Rb2AgI3 [No. 164] by MACE-MPA-0 (machine-learned potential) (remark: without LO-TO splitting) => top zone-centre optical mode 122 cm-1
In3SbP2 [No. 119] by GGA-PBE (remark: without LO-TO splitting) => top zone-centre optical mode 286 cm-1 [observed: In3SbP2 (alloy, F-43m): highest zone-centre phonon = 295 cm⁻¹ (film, room-temperature Raman scattering)]
Mg2SnGeO6 [No. 146] by SevenNet-l3i5+D3(BJ) (machine-learned potential) (remark: without LO-TO splitting) => top zone-centre optical mode 698 cm-1
HfPtSi [No. 216], on the lattice of HfNiSi by GGA-PBEsol (remark: without LO-TO splitting) => top zone-centre optical mode 352 cm-1
ordered Mg0.5Zn0.5O [No. 12] by GGA-PBEsol (remark: without LO-TO splitting) => top zone-centre optical mode 534 cm-1
Hf3SnO8 [No. 215] by BLYP (remark: without LO-TO splitting) => top zone-centre optical mode 678 cm-1
TaTiN2 [No. 123], +0.8% biaxial strain in the (001) plane by LDA (remark: without LO-TO splitting) => top zone-centre optical mode 565 cm-1
wurtzite ZnO, +2% uniaxial strain along [11-20], other dimensions held by PET-MAD-S 1.6 (machine-learned potential) (remark: without LO-TO splitting) => top zone-centre optical mode 529 cm-1 [observed: ZnO (P63mc): highest zone-centre phonon = 552 cm⁻¹ (the silent B1 mode, at 10 K, by inelastic neutron scattering, on a single crystal)]